| Compound | Symmetry | System | experimental value | Functional | Remark | Result |
|---|---|---|---|---|---|---|
| K4Hf3Ti9N16 | P4mm | - | - | DFT (r2SCAN) | - | net magnetization 0.00 μ_B/atom |
| Gd12Mg3Al10Si6O48 | R-3 | - | - | hybrid DFT (HSE06) | - | theoretical lowest direct bandgap 5.66 eV |
| Zr4Mn3Fe3Ni2 | C2/m | - | - | DFT (r2SCAN) | - | incompressibility 125 GPa |
| CaHfGe2Se6 | R3 | - | - | HSE06+D3 | - | theoretical lowest direct bandgap 2.06 eV; theoretical electronic band gap Eg with SOC included 2.01 eV; calculated density 5.59 g/cm3; E_compound − E_competing phases 49 meV/atom |
| Ca2Ni9B | P6/mmm | - | - | DFT (r2SCAN) | - | calculated density 6.68 g/cm3; E_compound − E_competing phases 1 meV/atom; cohesive energy per atom 4.53 eV atom⁻¹; total DOS at the Fermi energy 0.65 per eV per atom |
| double perovskite NaLaMgWO6 | P2_1 | - | NaLaMgWO6 (C2/m): volume 12.05 Å³/atom (diffraction) | r²SCAN+U | - | volume per atom 12.0 Å3/atom |
| FeNi12OsZn2 | P4/mmm | - | - | DFT (r2SCAN) | - | shear modulus μ 100 GPa; tensile modulus 259 GPa |
| Ca3CdO4 | P4/mmm | - | - | hybrid DFT (HSE06) | - | theoretical lowest direct bandgap 3.72 eV; theoretical electronic band gap Eg with SOC included 3.25 eV |
| YThSi2 | Pmma | (111) surface | - | DFT (r2SCAN) | - | surface energy γ 1.11 J/m^2 |
| fluorite-type NiSi2 | - | - | volume 13.17 Å³/atom (diffraction) | DFT (LDA) | - | volume per atom 12.8 Å3/atom |
| Li4CaMg2Ge2N6 | P-1 | - | - | hybrid DFT (HSE06) | - | theoretical lowest direct bandgap 3.48 eV; theoretical electronic band gap Eg with SOC included 3.48 eV |
| Ni2TiRe2TeO14 | P3 | - | - | r²SCAN+U+rVV10 | - | calculated density 5.74 g/cm3 |
| PdNb7S16 | Pmma | - | - | r²SCAN+rVV10 | the magnetic order is undecided | net magnetization 0.00 μ_B/atom |
| Ag3(SO4)4 | I-42d | - | - | hybrid DFT (HSE06) | - | theoretical band gap 1.09 eV |
| LaBi6RuO8(NO3)8 | Cm | - | - | r²SCAN+rVV10 | - | net magnetization 0.00 μ_B/atom |
| (001) ZrSiTe surface | P4/nmm | - | - | DFT (r2SCAN) | - | surface energy γ 0.07 J/m^2 |
| Pt5Cd3 | I4/mmm | - | - | DFT (r2SCAN) | - | shear modulus μ 50 GPa; tensile modulus 137 GPa |
| Ti6Al4Bi | P4/nmm | - | - | DFT (r2SCAN) | - | highest magnetic moment on any atom 0.94 Bohr magnetons; magnetic polarization J 0.00 T; absolute spin polarisation at the Fermi level 0.00 %; energy change from FM to the most stable non-FM ordering -49 meV per magnetic atom |
| Al5Si18C20PN4 | P1 | - | - | HSEsol | - | calculated density 3.28 g/cm3; E_compound − E_competing phases 49 meV/atom |
| (10-12) Sc4B2N3 surface | P-3m1 | - | - | DFT (r2SCAN) | - | surface energy γ 1.85 J/m^2 |
| BaAl2O4 | P63/mcm | - | BaAl2O4 (P63): optical gap 6.5 eV (roughly, at 10 K, by ultraviolet excitation spectroscopy, on a powder) | hybrid DFT (HSE06) | - | theoretical lowest direct bandgap 5.91 eV |
| NH4Cd2F5 | Pmmn | - | - | r²SCAN+rVV10 | - | shear modulus μ 24 GPa; tensile modulus 66 GPa |
| CsWMoO6F | P1 | - | - | r²SCAN+rVV10 | - | net magnetization 0.00 μ_B/atom |
| La4SnO4Cl2 | I4/mmm | - | - | r²SCAN+rVV10 | - | calculated density 5.72 g/cm3; E_compound − E_competing phases 4 meV/atom; cohesive energy per atom 6.34 eV atom⁻¹ |